Task: estimate the rev-vdW-DF2 result for Ac2Ga2Te (R-3m).
Answer: ΔE_f -1.05 eV per atom

Task: estimate the r²SCAN result for Nb2Cr3Al (R-3m).
Answer: ΔE_f -0.03 eV per atom

Task: estimate the HSE06 result for BiMg2InN4 (Pmn2_1).
Answer: ΔE_f -0.04 eV per atom

Task: estimate the r2SCAN+rVV10 result for Rb2Bi4Se7 (P2_1/m).
Answer: ΔE_f -0.74 eV per atom

Task: estimate the r2SCAN+U result for copper(II) tantalate (P4_2/mnm).
Answer: ΔE_f -2.64 eV per atom

Task: estimate the r²SCAN result for MgCd3Te4 (I-42m).
Answer: ΔE_f -0.69 eV per atom

Task: estimate the r²SCAN result for MnIr2 (Immm).
Answer: ΔE_f -0.23 eV per atom

Q: What does r2SCAN+rVV10 give for Cu2Al2Te3Se (C2)?
A: The ΔE_f is -0.47 eV per atom.

Q: What does r2SCAN+rVV10 give for LiCu2Au8 (C2/m)?
A: The ΔE_f is -0.13 eV per atom.

Task: estimate the HSE06+D3 result for tin(IV) selenide (I-42d).
Answer: ΔE_f -0.37 eV per atom
In the lab, SnSe2 (P-3m1) shows a formation enthalpy of -120 kJ/mol (298 K, thermochemical tables).

Q: What does r2SCAN+rVV10 give for ZnMnAl4Se8 (P-4)?
A: The ΔE_f is -0.98 eV per atom.

Q: What does r²SCAN give for zinc silicon nitride (Pmc2_1)?
A: The ΔE_f is -0.91 eV per atom.